Relaxed structures from a DFT study of interstitial Li in GeSe (Pnma)

They can include metastable forms and reference structures, such as a clean host or a free molecule. Learned potentials proposed many of the starting structures, and made any amorphous part.

A periodic cell (Ge48LiSe48, charge -1), relaxed in r2SCAN+rVV10:
97
Lattice="-10.9665 0 9.0978 10.9665 0 9.0978 0 11.3908 9.0978" pbc="T T T"
Se -1.558 0.857 2.21
Ge -1.378 2.786 3.925
Se 3.864 0.947 4.505
Ge 1.339 4.721 5.019
Ge 1.344 0.931 5.061
Ge -4.1 0.959 6.185
Se 1.613 2.849 6.75
Se 1.617 6.648 6.709
Se -1.622 0.998 6.828
Se -1.673 4.84 6.821
Ge 4.123 2.834 7.305
Ge -0.849 6.664 8.352
Ge -1.407 2.914 8.529
Se 3.87 0.931 8.997
Se -7.081 0.967 9.007
Se 3.848 4.744 9.014
Se 7.092 2.773 9.094
Se -3.86 2.874 9.158
Se -3.501 6.539 9.447
Ge 1.356 0.913 9.531
Ge -9.59 0.949 9.592
Ge 1.349 4.746 9.581
Ge 1.362 8.578 9.595
Ge 6.882 0.89 10.836
Ge 6.863 4.689 10.799
Ge -4.071 0.912 10.9
Ge -4.104 8.576 10.878
Ge -4.051 4.617 10.992
Se 1.602 2.811 11.24
Se -1.544 1.001 11.313
Se -9.316 2.836 11.306
Se 1.601 6.663 11.266
Se 1.665 10.453 11.302
Se -1.598 8.524 11.45
Se -1.558 4.683 11.519
Ge 4.087 2.816 11.785
Ge 4.102 6.689 11.814
Ge -6.808 2.837 11.893
Ge -6.83 6.634 11.882
Ge 4.186 10.44 11.908
Ge -1.306 2.77 13.149
Ge -1.313 10.431 13.1
Ge -1.356 6.631 13.167
Se 6.989 6.692 13.348
Se 7.133 2.619 13.434
Se 3.671 4.748 13.428
Se 3.849 0.963 13.548
Se -7.114 4.74 13.589
Se -7.111 8.537 13.58
Se 3.84 8.525 13.585
Se -3.822 2.843 13.692
Se -3.852 6.614 13.704
Se -3.822 10.368 13.682
Ge 1.338 8.553 14.131
Ge 1.347 0.955 14.155
Ge 1.186 4.708 14.223
Li 5.921 4.476 14.322
Ge -4.128 0.823 15.238
Ge -4.103 4.705 15.403
Ge -4.102 8.519 15.401
Ge 6.873 8.154 15.467
Se 9.377 8.498 15.849
Se 1.646 10.419 15.841
Se -1.635 0.874 15.922
Se 1.655 2.84 15.878
Se 1.559 6.64 15.851
Se -1.612 4.71 15.969
Se -1.62 8.54 15.979
Ge 6.901 5.749 16.218
Ge 4.185 2.884 16.444
Ge 4.04 6.619 16.432
Ge -6.826 6.651 16.438
Ge 4.19 10.413 16.385
Ge -6.816 10.457 16.397
Ge -1.387 2.762 17.641
Ge 9.603 10.364 17.596
Ge -1.389 6.634 17.688
Ge -1.399 10.489 17.658
Se 3.89 8.517 18.115
Se -7.103 8.558 18.101
Se 3.857 4.754 18.154
Se -3.88 6.628 18.228
Se 7.125 10.346 18.18
Se -3.863 10.469 18.22
Ge 1.353 4.737 18.721
Ge 1.378 8.533 18.7
Ge -4.096 8.534 19.987
Se -1.61 4.695 20.411
Se 1.634 6.642 20.419
Se -1.58 8.546 20.401
Se 1.654 10.44 20.377
Ge 4.15 10.437 20.978
Ge -1.501 6.615 22.135
Ge -1.413 10.465 22.12
Se -3.865 10.508 22.531
Ge 1.335 8.584 23.208
Se 1.638 10.447 24.94

A periodic cell (Ge48LiSe48, atomic moments summing to 0.5 μB), relaxed in r2SCAN+rVV10:
97
Lattice="-10.9665 0 9.0978 10.9665 0 9.0978 0 11.3908 9.0978" pbc="T T T"
Se -1.603 0.961 2.268
Ge -1.37 2.883 3.98
Se 3.853 0.939 4.542
Ge 1.346 0.942 5.087
Ge 1.339 4.74 5.095
Se 1.601 2.836 6.798
Se -1.638 4.689 6.845
Se 1.618 6.644 6.792
Se -1.694 0.858 6.892
Ge 4.105 2.835 7.364
Ge -1.398 2.797 8.56
Ge -1.387 6.588 8.565
Se 3.843 4.754 9.043
Se -7.115 0.924 9.095
Se 3.838 0.932 9.078
Se -3.867 6.603 9.116
Se -3.878 2.811 9.17
Se 7.088 2.866 9.168
Ge 1.334 0.935 9.61
Ge 1.331 4.775 9.584
Ge -9.618 0.948 9.676
Ge 1.351 8.541 9.656
Ge -4.134 4.749 10.847
Ge 6.872 0.956 10.851
Ge 6.863 4.75 10.906
Ge -4.098 8.513 10.887
Ge -4.076 1.042 11
Se 1.557 2.869 11.281
Se 1.631 6.632 11.33
Se -1.58 8.488 11.344
Se -9.329 2.84 11.369
Se -1.623 4.713 11.399
Se 1.623 10.432 11.368
Se -1.587 0.992 11.513
Ge 4.034 2.865 11.825
Ge -6.826 2.843 11.948
Ge 4.126 6.63 11.931
Ge 4.123 10.431 11.935
Ge -6.806 6.632 11.96
Ge -1.39 10.419 13.049
Ge -1.371 6.615 13.089
Ge -1.335 2.895 13.173
Se -3.881 10.294 13.412
Se 3.619 0.938 13.471
Se 7.14 3.041 13.502
Se 3.829 4.713 13.597
Se 3.848 8.529 13.632
Se -7.136 8.559 13.625
Se -3.843 2.86 13.736
Se -7.111 4.732 13.657
Se -3.849 6.612 13.671
Se 7.126 6.692 13.706
Li 5.962 1.05 14.024
Ge 1.331 4.735 14.203
Ge 1.338 8.507 14.183
Ge 1.132 0.967 14.296
Ge 6.839 4.715 15.324
Ge -4.126 0.968 15.428
Ge -4.125 4.785 15.399
Ge 6.846 8.551 15.421
Ge -4.061 8.697 15.389
Se 1.621 2.85 15.929
Se 1.627 6.624 15.898
Se -1.577 8.548 15.94
Se 1.613 10.42 15.883
Se -1.628 0.957 16.016
Se -1.629 4.764 16.001
Se 9.335 8.532 15.989
Ge -4.097 11.344 16.146
Ge 4.137 6.618 16.447
Ge -6.837 6.651 16.438
Ge 4.145 2.809 16.474
Ge -6.951 10.44 16.48
Ge 4.124 10.423 16.482
Ge -1.042 10.407 17.607
Ge -1.382 2.877 17.716
Ge -1.371 6.663 17.688
Ge 9.585 10.421 17.709
Se 3.87 4.718 18.152
Se -3.86 6.686 18.24
Se -7.107 8.549 18.163
Se 3.857 8.513 18.16
Se 7.089 10.43 18.27
Se -3.618 10.493 18.512
Ge 1.356 8.484 18.719
Ge 1.364 4.723 18.753
Ge -4.128 8.45 20.03
Se 1.654 6.622 20.446
Se 1.564 10.401 20.397
Se -1.574 4.803 20.456
Se -1.622 8.55 20.565
Ge 4.04 10.398 20.941
Ge -1.331 6.643 22.228
Ge -1.376 10.445 22.278
Se -3.869 10.462 22.823
Ge 1.328 8.519 23.276
Se 1.541 10.422 25.007

A periodic cell (Ge24LiSe24, charge +1), relaxed in r2SCAN+rVV10 with forces of up to 0.11 eV/Å left:
49
Lattice="0 -3.7969 -9.0978 0 -11.3908 0 -10.9665 0 -4.5489" pbc="T T T"
Se -9.209 -12.315 -11.457
Se -9.205 -8.504 -11.456
Se -8.978 -4.703 -11.475
Ge -6.734 -12.268 -10.799
Ge -6.743 -8.492 -10.8
Ge -6.494 -4.677 -10.668
Ge -1.284 -12.37 -9.606
Ge -1.305 -8.546 -9.587
Se -7.117 -10.392 -9.128
Se -7.095 -6.628 -9.102
Se -7.066 -2.764 -9.092
Se -3.746 -12.385 -8.994
Se -3.763 -8.599 -9.001
Se -3.875 -4.793 -9.016
Ge -9.602 -10.43 -8.599
Ge -9.6 -6.608 -8.613
Ge -9.569 -2.839 -8.613
Li -0.338 -4.694 -7.586
Ge -4.076 -10.499 -7.301
Ge -4.149 -6.73 -7.324
Ge -4.171 -2.885 -7.336
Se -9.309 -12.323 -6.913
Se -9.312 -8.513 -6.934
Se -9.297 -4.719 -6.913
Se -1.591 -10.466 -6.71
Se -1.665 -6.653 -6.647
Se -1.709 -2.89 -6.611
Ge -6.818 -12.286 -6.374
Ge -6.821 -8.448 -6.369
Ge -6.813 -4.722 -6.354
Ge -1.292 -12.323 -4.984
Ge -1.277 -8.581 -5.009
Ge -1.441 -4.773 -4.858
Se -7.044 -10.373 -4.689
Se -7.05 -2.821 -4.682
Se -7.132 -6.594 -4.65
Se -3.808 -12.376 -4.52
Se -3.783 -8.565 -4.5
Se -3.904 -4.814 -4.446
Ge -9.444 -10.383 -4.053
Ge -9.579 -6.62 -4.029
Ge -9.452 -2.837 -4.04
Ge -4.208 -10.482 -2.877
Ge -4.159 -6.739 -2.762
Ge -4.265 -2.884 -2.842
Se -1.713 -10.449 -2.243
Se -1.661 -6.663 -2.154
Se -1.754 -2.897 -2.233
Ge -1.49 -0.976 -0.701

A periodic cell (Ge48LiSe48, charge +1), relaxed in r2SCAN+rVV10:
97
Lattice="-10.9665 0 9.0978 10.9665 0 9.0978 0 11.3908 9.0978" pbc="T T T"
Se -1.63 0.982 2.329
Ge -1.373 2.883 4.022
Se 3.865 0.95 4.526
Ge 1.363 0.959 5.09
Ge 1.494 4.723 5.068
Li -0.438 6.649 6.051
Ge -4.132 0.962 6.303
Se 1.641 2.862 6.795
Se -1.621 0.964 6.864
Se -1.725 4.75 6.997
Ge 4.146 2.842 7.375
Ge -1.363 2.799 8.634
Ge -1.522 6.642 8.79
Se 3.857 0.948 9.069
Se -7.108 0.955 9.072
Se 7.095 2.83 9.1
Se 3.901 4.725 9.119
Se -3.873 2.832 9.166
Se -3.986 6.642 9.229
Ge 1.353 0.953 9.647
Ge 1.377 4.762 9.633
Ge 1.377 8.534 9.638
Ge -9.612 0.948 9.651
Ge -4.147 0.921 10.845
Ge 6.821 0.967 10.848
Ge 6.766 4.722 10.779
Ge -4.153 4.7 10.912
Ge -4.153 8.581 10.913
Se 1.612 2.857 11.34
Se 1.611 10.435 11.347
Se -1.631 0.911 11.424
Se -9.353 2.853 11.355
Se -1.63 4.73 11.412
Se 1.609 6.646 11.353
Se -1.63 8.557 11.412
Ge -6.836 2.82 11.884
Ge 4.117 2.853 11.919
Ge -6.857 6.648 11.859
Ge 4.111 6.649 11.928
Ge 4.118 10.44 11.925
Ge -1.358 2.818 13.12
Ge -1.347 6.643 13.109
Ge -1.357 10.461 13.122
Se 3.864 0.95 13.616
Se -7.03 4.739 13.576
Se 3.846 4.748 13.626
Se 3.846 8.545 13.631
Se -7.031 8.555 13.575
Se -3.863 2.822 13.687
Se 7.09 2.866 13.69
Se -3.853 6.64 13.669
Se 7.028 6.64 13.65
Se -3.863 10.46 13.689
Ge 1.364 0.942 14.19
Ge 1.338 4.74 14.191
Ge 1.338 8.548 14.192
Ge -4.133 0.928 15.398
Ge -4.11 4.736 15.373
Ge 6.754 4.749 15.374
Ge -4.12 8.544 15.37
Ge 6.749 8.528 15.369
Se 1.603 2.84 15.895
Se -1.61 4.741 15.934
Se -9.109 6.644 15.876
Se 1.586 6.644 15.897
Se -1.618 8.543 15.933
Se 1.601 10.45 15.895
Se -1.622 0.927 15.964
Se 9.237 8.538 16.095
Ge 4.105 2.85 16.46
Ge 4.086 6.647 16.458
Ge 4.103 10.441 16.459
Ge -6.82 10.454 16.474
Ge -6.576 6.651 16.603
Ge -1.355 2.844 17.644
Ge -1.353 6.644 17.625
Ge -1.357 10.437 17.642
Ge 9.6 10.482 17.735
Se 3.848 4.746 18.168
Se -3.888 6.641 18.197
Se 3.847 8.546 18.168
Se -7.065 8.572 18.217
Se -3.873 10.45 18.196
Se 7.093 10.45 18.265
Ge 1.351 4.745 18.738
Ge 1.35 8.546 18.736
Ge -4.203 8.557 19.878
Se -1.673 4.734 20.429
Se -1.675 8.552 20.428
Se 1.612 10.438 20.45
Se 1.597 6.645 20.452
Ge 4.131 10.474 20.976
Ge -1.511 6.644 21.996
Ge -1.373 10.401 22.217
Se -3.876 10.414 22.787
Ge 1.494 8.568 23.265
Se 1.642 10.428 24.99

A periodic cell (Ge48LiSe48, charge -1), relaxed in r2SCAN+rVV10:
97
Lattice="-10.9665 0 9.0978 10.9665 0 9.0978 0 11.3908 9.0978" pbc="T T T"
Se -1.622 0.936 2.281
Ge -1.283 2.897 3.937
Se 3.895 0.911 4.527
Ge 1.389 0.924 5.085
Ge 1.366 4.715 5.114
Ge -4.05 0.887 6.425
Se -1.512 1.026 6.781
Se 1.673 2.81 6.804
Se 1.629 6.619 6.811
Se -1.554 4.721 6.96
Ge 4.189 2.813 7.391
Ge -1.295 2.806 8.61
Ge -1.335 6.617 8.658
Se 7.048 2.696 9.027
Se -7.103 0.917 9.127
Se 3.866 0.916 9.102
Se 3.886 4.718 9.087
Se -3.817 2.856 9.171
Se -3.841 6.593 9.201
Ge 1.394 4.68 9.599
Ge 1.36 8.547 9.638
Ge -9.626 0.92 9.674
Ge 1.349 0.915 9.667
Ge -4.127 0.844 10.705
Ge 6.835 0.829 10.718
Ge -4.087 4.695 10.907
Ge -4.088 8.478 10.906
Li 6.999 3.631 11.317
Se 1.593 6.598 11.325
Se -1.637 0.867 11.422
Se -9.335 2.807 11.386
Se 1.645 2.829 11.351
Ge 6.407 6.041 11.392
Se 1.629 10.401 11.367
Se -1.599 4.709 11.484
Se -1.603 8.509 11.496
Ge -6.817 2.819 11.923
Ge -6.829 6.632 11.928
Ge 4.169 10.41 11.899
Ge 4.13 2.84 11.967
Ge 3.96 6.565 12.078
Ge -1.396 2.757 13.151
Ge -1.395 6.609 13.219
Ge -1.386 10.473 13.156
Se 3.879 0.941 13.646
Se -7.099 4.722 13.619
Se -7.098 8.528 13.632
Se 3.862 8.499 13.649
Se -3.878 2.784 13.726
Se 7.201 2.877 13.732
Se 3.788 4.699 13.721
Se -3.853 10.467 13.715
Se -3.883 6.611 13.754
Se 7.242 6.572 13.9
Ge 1.367 0.935 14.221
Ge 1.337 8.515 14.247
Ge 1.273 4.7 14.306
Ge -4.113 0.877 15.431
Ge 6.912 4.647 15.516
Ge -4.11 4.707 15.466
Ge -4.078 8.544 15.478
Ge 6.889 8.535 15.495
Se -1.592 0.87 15.932
Se -1.557 8.558 15.893
Se 1.648 10.422 15.913
Se 1.627 2.8 15.967
Se -1.621 4.703 15.987
Se 1.605 6.624 15.97
Se 9.398 8.483 16.01
Ge 4.149 2.829 16.528
Ge -6.819 6.613 16.478
Ge 4.12 6.602 16.521
Ge -6.796 10.412 16.52
Ge 4.147 10.411 16.505
Ge -1.369 10.495 17.579
Ge -1.458 2.768 17.694
Ge -1.494 6.652 17.68
Ge 9.675 10.408 17.662
Se -3.85 10.618 17.891
Se -3.983 6.8 17.951
Se 3.841 4.717 18.23
Se -7.104 8.505 18.208
Se 3.859 8.518 18.211
Se 7.156 10.297 18.228
Ge 1.298 4.711 18.802
Ge 1.338 8.526 18.763
Ge -4.168 8.476 19.983
Se -1.602 4.777 20.448
Se 1.624 6.633 20.478
Se -1.662 8.461 20.501
Se 1.62 10.419 20.475
Ge 4.136 10.43 21.03
Ge -1.199 6.567 22.159
Ge -1.383 10.353 22.206
Se -3.866 10.346 22.807
Ge 1.362 8.522 23.308
Se 1.654 10.418 25.012

A periodic cell (Ge24LiSe24, charge -1), relaxed in r2SCAN+rVV10 with forces of up to 0.16 eV/Å left:
49
Lattice="0 -3.7969 -9.0978 0 -11.3908 0 -10.9665 0 -4.5489" pbc="T T T"
Se -9.28 -8.371 -11.491
Se -9.296 -4.749 -11.502
Se -9.338 -12.208 -11.412
Ge -6.887 -5.446 -11.29
Ge -6.811 -7.97 -11.016
Ge -6.949 -12.132 -10.573
Li -5.576 -3.527 -10.227
Ge -1.382 -12.349 -9.613
Ge -1.39 -8.602 -9.555
Se -3.867 -12.453 -9.019
Se -7.254 -10.258 -8.975
Se -3.883 -8.597 -9.049
Se -3.764 -4.796 -8.987
Se -7.134 -6.522 -8.897
Se -7.371 -2.59 -8.896
Ge -9.709 -10.294 -8.572
Ge -9.612 -6.563 -8.557
Ge -9.819 -2.739 -8.48
Ge -4.224 -10.514 -7.366
Ge -4.248 -6.737 -7.364
Ge -4.099 -2.924 -7.263
Se -9.557 -12.166 -6.845
Se -1.703 -10.445 -6.814
Se -9.467 -8.432 -6.834
Se -1.712 -6.661 -6.761
Se -9.447 -4.684 -6.84
Se -1.603 -2.915 -6.76
Ge -7.027 -12.13 -6.705
Ge -6.944 -4.626 -6.374
Ge -6.965 -8.418 -6.32
Ge -1.189 -12.342 -5.172
Ge -1.317 -8.553 -5.114
Ge -1.334 -4.812 -5.053
Se -7.307 -2.623 -4.877
Se -7.168 -10.34 -4.667
Se -3.69 -12.397 -4.57
Se -3.827 -8.567 -4.551
Se -7.165 -6.511 -4.616
Se -3.836 -4.787 -4.491
Ge -9.756 -2.777 -4.116
Ge -9.555 -10.376 -4.014
Ge -9.608 -6.516 -4.012
Ge -4.055 -10.487 -2.998
Ge -4.094 -2.869 -2.851
Ge -4.297 -6.685 -2.812
Se -1.662 -10.444 -2.234
Se -1.792 -6.671 -2.164
Se -1.651 -2.896 -2.176
Ge -1.268 -0.954 -0.55

A periodic cell (Ge48LiSe48, charge -1), relaxed in r2SCAN+rVV10:
97
Lattice="-10.9665 0 9.0978 10.9665 0 9.0978 0 11.3908 9.0978" pbc="T T T"
Se -1.65 0.982 2.33
Ge -1.371 2.89 4.006
Se 3.857 0.938 4.529
Ge 1.376 4.791 5.021
Ge 1.371 0.928 5.079
Ge -4.201 1.027 6.321
Se 1.587 2.887 6.744
Se 1.613 6.704 6.735
Se -1.659 1.018 6.861
Se -1.591 4.802 6.86
Ge 4.073 2.903 7.309
Ge -1.251 6.707 8.526
Ge -1.356 2.886 8.577
Se 3.839 4.806 9.014
Se 3.804 1.065 9.05
Se -3.862 2.911 9.12
Se 7.101 2.87 9.118
Se -7.095 0.919 9.251
Se -3.736 6.691 9.267
Ge 1.335 4.8 9.549
Ge 1.29 0.984 9.631
Ge 1.328 8.629 9.587
Ge -9.543 0.941 9.676
Ge -4.193 0.988 10.783
Ge 6.816 0.981 10.838
Ge 6.832 4.779 10.81
Ge -4.135 4.746 10.89
Ge -4.08 8.61 10.953
Se 1.557 6.709 11.241
Se 1.558 2.912 11.272
Se -1.663 0.997 11.38
Se -9.389 2.841 11.422
Se -1.625 4.775 11.439
Se 1.559 10.422 11.397
Se -1.598 8.604 11.486
Ge 4.063 2.88 11.789
Ge 4.049 6.75 11.764
Ge 4.076 10.484 11.849
Ge -6.884 2.86 11.893
Ge -6.87 6.712 11.876
Ge -1.345 2.866 13.112
Ge -1.364 6.668 13.161
Ge -1.369 10.512 13.185
Se 3.718 4.826 13.371
Se 3.861 1.093 13.612
Se -7.092 4.792 13.595
Se 7.148 6.689 13.601
Se 3.869 8.536 13.583
Se -7.076 8.642 13.609
Se -3.859 2.862 13.71
Se 7.085 2.925 13.687
Se -3.872 6.676 13.702
Se -3.88 10.506 13.709
Ge 1.394 1.056 14.204
Ge 1.183 4.781 14.156
Ge 1.413 8.515 14.209
Ge 6.974 8.596 15.247
Ge -4.121 0.972 15.417
Ge -4.142 4.767 15.4
Ge 6.888 4.838 15.358
Ge -4.143 8.591 15.399
Se 1.618 2.972 15.893
Se 1.645 6.571 15.886
Se -1.623 8.58 15.939
Se 9.412 8.596 15.922
Se 1.595 10.43 15.916
Se -1.614 0.978 15.968
Se -1.629 4.775 15.958
Ge 4.075 5.819 16.101
Ge 4.109 3.292 16.307
Ge -6.862 6.712 16.412
Ge 4.061 10.475 16.581
Ge -6.833 10.591 16.559
Li 5.404 7.717 17.047
Ge -1.352 6.687 17.65
Ge -1.349 10.495 17.638
Ge -1.343 2.88 17.675
Ge 9.627 10.481 17.673
Se -7.128 8.579 18.129
Se -3.868 6.682 18.204
Se -3.868 10.48 18.188
Se 7.112 10.451 18.257
Se 3.802 8.794 18.444
Se 3.938 4.748 18.492
Ge 1.442 4.764 18.803
Ge 1.342 8.63 18.809
Ge -4.163 8.587 19.896
Se -1.624 4.769 20.462
Se 1.587 6.706 20.51
Se -1.636 8.595 20.457
Se 1.553 10.565 20.521
Ge 4.104 10.538 20.98
Ge -1.314 6.684 22.135
Ge -1.309 10.491 22.153
Se -3.838 10.493 22.753
Ge 1.413 8.662 23.257
Se 1.64 10.547 24.99

A periodic cell (Ge24LiSe24, charge -1), relaxed in r2SCAN+rVV10 with forces of up to 0.11 eV/Å left:
49
Lattice="0 -3.7969 -9.0978 0 -11.3908 0 -10.9665 0 -4.5489" pbc="T T T"
Ge -10.011 -14.155 -12.95
Se -9.181 -12.244 -11.408
Se -9.128 -8.481 -11.448
Se -9.399 -4.718 -11.441
Ge -6.557 -8.448 -10.876
Ge -6.901 -4.621 -10.923
Ge -6.654 -12.289 -10.846
Se -7.011 -10.366 -9.175
Se -7.006 -6.524 -9.223
Se -7.12 -2.79 -9.182
Se -3.776 -12.367 -8.989
Se -3.77 -8.531 -8.949
Ge -9.534 -10.363 -8.806
Se -3.34 -4.717 -8.75
Ge -9.518 -6.545 -8.745
Ge -9.623 -2.814 -8.694
Ge -4.022 -10.458 -7.331
Ge -3.916 -2.804 -7.169
Se -9.361 -12.276 -7.064
Se -9.323 -8.446 -7.076
Ge -4.004 -6.714 -6.969
Se -9.297 -4.686 -6.988
Se -1.54 -10.432 -6.76
Se -1.479 -6.694 -6.764
Se -1.434 -2.792 -6.655
Ge -6.929 -12.24 -6.383
Ge -6.906 -8.448 -6.401
Ge -6.832 -4.616 -6.333
Ge -1.359 -12.242 -4.983
Ge -1.317 -8.564 -5.031
Ge -1.314 -4.805 -5.008
Se -7.474 -10.347 -4.789
Se -3.827 -12.434 -4.75
Se -3.81 -8.466 -4.736
Se -7.172 -6.565 -4.689
Se -3.784 -4.774 -4.732
Se -7.219 -2.718 -4.65
Li -5.128 -10.386 -4.07
Ge -9.613 -6.581 -3.991
Ge -9.671 -2.84 -4.031
Ge -4.201 -6.61 -3.079
Ge -4.08 -2.461 -2.636
Se -1.762 -6.673 -2.283
Se -1.717 -10.519 -2.207
Se -1.638 -2.831 -2.22
Ge -4.095 -11.425 -1.946
Ge -1.386 -8.548 -0.598
Ge -1.383 -4.775 -0.578
Ge -0.939 -0.943 -0.606

A periodic cell (Ge48LiSe48, charge -1), relaxed in r2SCAN+rVV10:
97
Lattice="-10.9665 0 9.0978 10.9665 0 9.0978 0 11.3908 9.0978" pbc="T T T"
Se -1.597 0.967 2.242
Ge -1.376 2.883 3.958
Se 3.87 0.941 4.52
Ge 1.352 0.945 5.053
Li -5.001 1.104 5.054
Ge 1.363 4.743 5.07
Se 1.617 2.834 6.773
Se -1.619 4.673 6.833
Se 1.631 6.65 6.762
Se -1.674 0.813 6.864
Ge 4.131 2.843 7.327
Ge -1.406 2.755 8.537
Ge -1.394 6.569 8.565
Se 3.856 0.937 9.038
Se 3.877 4.75 9.018
Se -7.104 0.929 9.072
Se 7.097 2.88 9.119
Se -3.866 6.59 9.108
Se -3.869 2.79 9.157
Ge 1.362 4.778 9.544
Ge 1.347 0.924 9.585
Ge 1.378 8.544 9.625
Ge -9.612 0.947 9.652
Ge 6.876 0.965 10.822
Ge -4.084 4.749 10.877
Ge 6.864 4.752 10.869
Ge -4.089 8.517 10.891
Ge -4.052 1.059 11.012
Se 1.592 2.867 11.245
Se -9.315 2.846 11.338
Se -1.554 4.675 11.312
Se 1.65 6.635 11.299
Se -1.573 8.504 11.312
Se 1.634 10.433 11.348
Se -1.555 0.981 11.507
Ge 4.071 2.875 11.798
Ge -6.805 2.843 11.917
Ge -6.774 6.63 11.927
Ge 4.146 6.635 11.901
Ge 4.138 10.435 11.913
Ge -1.401 6.586 13.03
Ge -1.463 10.427 13.047
Ge -1.299 2.904 13.138
Se 3.656 0.942 13.443
Se -3.949 10.304 13.367
Se 7.135 3.051 13.46
Se -3.851 6.547 13.463
Se -7.081 4.732 13.63
Se 3.84 4.722 13.571
Se -7.121 8.549 13.603
Se 3.859 8.528 13.609
Se -3.814 2.838 13.701
Se 7.13 6.687 13.705
Ge 1.331 4.731 14.178
Ge 1.337 8.507 14.155
Ge 1.168 0.971 14.253
Ge 6.861 4.699 15.314
Ge -4.125 4.844 15.262
Ge -4.091 0.974 15.414
Ge 6.866 8.548 15.421
Ge -4.094 8.871 15.518
Se 1.649 2.846 15.899
Se 1.631 6.624 15.872
Se -1.599 8.569 15.936
Se 1.62 10.425 15.854
Se -1.598 0.96 15.989
Se -1.63 4.798 15.951
Se 9.354 8.53 15.988
Ge -4.099 11.317 16.162
Ge 4.188 2.804 16.45
Ge 4.144 6.612 16.416
Ge -6.792 6.661 16.396
Ge 4.133 10.421 16.445
Ge -6.928 10.46 16.448
Ge -1.014 10.401 17.601
Ge -1.377 2.913 17.667
Ge -1.389 6.68 17.66
Ge 9.592 10.428 17.705
Se 3.886 4.714 18.126
Se 3.869 8.509 18.123
Se -7.078 8.556 18.131
Se -3.867 6.702 18.226
Se 7.093 10.434 18.242
Se -3.587 10.512 18.547
Ge 1.378 4.73 18.715
Ge 1.363 8.486 18.702
Ge -4.106 8.47 20.028
Se -1.567 4.81 20.436
Se 1.669 6.618 20.424
Se 1.584 10.402 20.383
Se -1.6 8.541 20.57
Ge 4.079 10.389 20.925
Ge -1.326 6.624 22.227
Ge -1.353 10.441 22.28
Se -3.849 10.454 22.812
Ge 1.34 8.516 23.239
Se 1.552 10.425 24.971

A periodic cell (Ge24LiSe24, charge +1), relaxed in HSE06:
49
Lattice="0 -3.7969 -9.0978 0 -11.3908 0 -10.9665 0 -4.5489" pbc="T T T"
Ge -9.698 -14.223 -13.097
Ge -9.723 -10.429 -13.089
Se -9.301 -8.505 -11.471
Se -9.266 -4.723 -11.463
Se -9.393 -12.325 -11.396
Ge -6.827 -8.506 -10.828
Ge -6.802 -4.672 -10.817
Ge -6.988 -12.281 -10.649
Ge -1.351 -12.371 -9.555
Ge -1.333 -8.546 -9.568
Ge -1.352 -4.807 -9.547
Se -7.168 -6.606 -9.173
Se -7.25 -10.373 -9.092
Se -3.815 -8.597 -9.061
Se -7.21 -2.807 -9.088
Se -3.824 -12.389 -9.04
Se -3.839 -4.799 -9.048
Ge -9.736 -10.445 -8.554
Ge -9.656 -6.571 -8.636
Ge -9.705 -2.835 -8.533
Ge -4.118 -10.489 -7.369
Ge -4.145 -6.717 -7.372
Ge -4.162 -2.91 -7.376
Se -9.447 -8.485 -6.951
Se -9.332 -12.325 -6.875
Se -9.305 -4.731 -6.896
Se -1.627 -10.5 -6.803
Se -1.647 -6.646 -6.815
Se -1.687 -2.867 -6.769
Ge -7.006 -8.472 -6.476
Ge -6.834 -12.309 -6.336
Ge -6.817 -4.675 -6.323
Ge -1.097 -8.561 -5.236
Ge -1.309 -12.376 -5.089
Ge -1.323 -4.761 -5.11
Se -7.259 -10.371 -4.722
Se -7.274 -6.614 -4.7
Se -7.13 -2.801 -4.627
Se -3.763 -12.387 -4.482
Se -3.534 -8.597 -4.453
Se -3.761 -4.814 -4.466
Ge -9.602 -2.81 -4.07
Li -5.88 -8.49 -3.808
Ge -3.996 -10.522 -2.792
Ge -3.956 -6.685 -2.766
Ge -4.108 -2.907 -2.812
Se -1.649 -2.882 -2.166
Se -1.59 -10.495 -2.138
Se -1.551 -6.658 -2.15

A periodic cell (Ge24LiSe24, net moment 1 μB), relaxed in HSE06:
49
Lattice="0 -3.7969 -9.0978 0 -11.3908 0 -10.9665 0 -4.5489" pbc="T T T"
Ge -9.92 -14.152 -12.97
Se -9.255 -12.243 -11.403
Se -9.18 -8.48 -11.446
Se -9.393 -4.724 -11.434
Ge -6.756 -12.281 -10.862
Ge -6.682 -8.451 -10.85
Ge -6.934 -4.657 -10.883
Ge -1.354 -8.562 -9.635
Se -7.052 -10.377 -9.191
Se -7.078 -6.544 -9.195
Se -7.161 -2.782 -9.188
Se -3.759 -12.372 -8.989
Se -3.782 -8.544 -8.94
Ge -9.556 -10.347 -8.752
Se -3.399 -4.731 -8.817
Ge -9.566 -6.549 -8.697
Ge -9.637 -2.814 -8.668
Ge -4.033 -10.483 -7.321
Ge -3.914 -2.804 -7.2
Ge -4.028 -6.788 -7.069
Se -9.369 -12.263 -7.05
Se -9.316 -8.448 -7.033
Se -9.288 -4.683 -6.968
Se -1.559 -10.411 -6.77
Se -1.523 -6.635 -6.763
Se -1.435 -2.819 -6.694
Ge -6.938 -12.239 -6.378
Ge -6.903 -8.428 -6.364
Ge -6.826 -4.617 -6.324
Ge -1.266 -12.26 -5.051
Ge -1.313 -8.528 -5.054
Ge -1.274 -4.768 -5.017
Se -7.429 -10.344 -4.769
Se -3.738 -12.439 -4.741
Se -3.796 -8.408 -4.73
Se -7.169 -6.547 -4.662
Se -3.757 -4.704 -4.578
Se -7.198 -2.715 -4.648
Li -5.067 -10.399 -4.159
Ge -9.613 -6.571 -4.009
Ge -9.638 -2.836 -4.037
Ge -4.175 -6.626 -3.001
Ge -4.033 -2.671 -2.833
Se -1.696 -10.462 -2.219
Se -1.742 -6.647 -2.233
Se -1.595 -2.856 -2.23
Ge -4.03 -11.404 -1.975
Ge -1.349 -8.528 -0.567
Ge -0.988 -0.941 -0.638
